We ran r²SCAN on BiTiZn (space group I4/mmm) and found that its a-axis length is 4.209 angstrom, its c-axis lattice parameter is 13.82 angstrom, its crystal density is 8.745 g/cm^3, its mean NN distance is 2.836 angstrom, its shortest Ti–neighbor distance in the first coordination shell is 2.776 angstrom and its longest Ti bond length in the first coordination shell is 3.003 angstrom.
When GaAl3BP5 (space group R3m) is calculated with r²SCAN, the a-axis length is 3.750 angstrom, the c-axis lattice parameter is 46.23 angstrom, the crystal density is 2.799 g/cm^3, the mean NN distance is 2.245 angstrom, the shortest P–neighbor distance in the first coordination shell is 1.958 angstrom and the longest P bond length in the first coordination shell is 2.372 angstrom.
We ran r²SCAN on KLaO6Ti2 (space group C2/m) (under uniaxial strain of +2% in the [010] direction) and found that its a-axis length is 11.35 angstrom, its unit-cell edge length b is 5.521 angstrom, its c-axis lattice parameter is 5.877 angstrom, its crystal density is 3.592 g/cm^3, its mean NN distance is 1.984 angstrom and its shortest Ti–neighbor distance in the first coordination shell is 1.737 angstrom.
When Rb2Te5 (space group C2/m) is calculated with r²SCAN, the a-axis length is 11.72 angstrom, the unit-cell edge length b is 9.279 angstrom, the c-axis lattice parameter is 5.825 angstrom, the crystal density is 4.754 g/cm^3, the mean NN distance is 3.096 angstrom and the β (conventional cell) is 116.8 °. As measured, it has a = 12.144, b = 9.124, c = 5.75 Å (experimental cell quoted from ICSD 30734, on the paper's own axes).